First-principles data

Formula & Space group & System & Functional & Computed direct band gap [eV] & observed \\
\hline
SnPb$_{2}$S$_{2}$Se & P3m1 & - & HSEsol & 0.520 & - \\
6H-ZnS & P6$_{3}$mc & (10$\bar{1}$0) surface plane, 7.7 Å slab & PBEsol & 0.973 & bulk ZnS (6H, P63mc): band gap = 3.84 eV \\
GaBN2 & R3m & (11-20) surface, 4.3 Å film & HSE06@PBE & 2.071 & - \\
In$_{2}$SeS & P3m1 & 2D sheet, 4-layer-thick film & HSE06@PBE & 1.490 & - \\
marcasite-type RuSb2 & Pnnm & - & LAK & 0.734 & smallest direct gap = 0.79 eV (orthorhombic marcasite-type, single crystal, along c, infrared reflectivity) \\
GaSb & - & (110) surface plane, 12.8 Å slab & PBE & 0.863 & bulk GaSb (sphalerite, F-43m): band gap = 0.7 eV \\
thenardite (Na$_{2}$SO$_{4}$) & - & (001) surface plane, 15.4 Å slab & PBEsol & 4.916 & - \\
zinc blende BP & - & - & revPBE & 3.398 & BP (F-43m): smallest direct gap = 4.25 eV (film, photo- and electroreflectance) \\